HSE12s gives Sr₂UMgO₆ (Fm3̄m) a calculated band-gap energy of 4.61 eV.
optB86b-vdW predicts that Fe₃CoMnNi (P4mm) (-0.8% isotropic strain within the (001) plane) has a calculated band-gap energy of 0.00 eV.
MACE-MPA-0 (machine-learned potential) predicts that PdAgCuSe₄ (Imma) (remark: doubtful: it relaxed to a cell whose proportions differ from the given one's by over 8%) has a lowest zone-centre optic mode frequency (negative when imaginary) of 53.21 cm⁻¹.
DFT-r2SCAN gives Ba₄Sn₂Sb₅ (P2/m) (in the unit cell of Ba₄Sn₂Bi₅) an electronic density of states near the Fermi level (within about 0.4 eV) of 0.424 states/eV per atom.
EAM (force field) predicts that Au₄Cu (I4/mmm) (remark: without LO-TO splitting) has a maximum zone-center phonon frequency (no LO-TO splitting) of 178 cm⁻¹.
r2SCAN-L predicts that Ru3NiAl4 (Cmmm) has an electronic density of states near the Fermi level (within about 0.2 eV) of 0.516 states/eV per atom.
DFT-HSE06 gives Sc₄SbTe₃ (Cmmm) a calculated band-gap energy of 0.00 eV.
HSEsol gives A15 Ti3Ir (Pm-3n) (+1% uniaxial strain along [001]) a V/N of 15.1 Å³/atom. In the lab, unstrained Ti3Ir (Pm-3n) shows a volume of 15.64 Å³/atom (diffraction).
PET-OMat-S (machine-learned potential) gives Nb₂Ru₇Co (P3m1) (remark: without LO-TO splitting) a maximum zone-center phonon frequency (no LO-TO splitting) of 251 cm⁻¹.
PET-OMat-S (machine-learned potential) predicts that Ti2Nb3Co5 (P4/mmm) (remark: without LO-TO splitting) has a maximum zone-center phonon frequency (no LO-TO splitting) of 277 cm⁻¹.
M06-SX predicts that wolframite-type NiMoO₄ (P2/c) has a calculated band-gap energy of 3.82 eV. Experiment gives it a band gap of 1.7 eV (polycrystal, 295 K, optical reflectance edge).
DFT-HSE06 gives Cs₂AgRhF₆ (Fm3̄m) a calculated lowest direct bandgap of 3.776 eV and a median photon energy hν for optical transitions of 13.81 eV.